First-principles data

Experiment gives unstrained Li4O5Te (P-1) a volume of 9.12 Å³/atom (diffraction). We ran DFT-PBEsol on Li4O5Te (#2) (biaxial ε_∥ = -1.5%, (010) plane) and found that its atomic volume is 9.0 Å3/atom.

We ran DFT-PBEsol on Al2InN6Y3 (#8) and found that its atomic volume is 14.3 Å3/atom.

Experiment gives ZrO2 (P21/c) a volume of 11.74 Å³/atom (diffraction). We ran DFT-PBE on ZrO2 (zirconium oxide) (#62) and found that its atomic volume is 21.5 Å3/atom.

When ordered Sn0.2Si0.8C (#160) (biaxial ε_∥ = +1.5%, (0001) plane) is calculated with GFN1-xTB (tight binding), the atomic volume is 11.9 Å3/atom.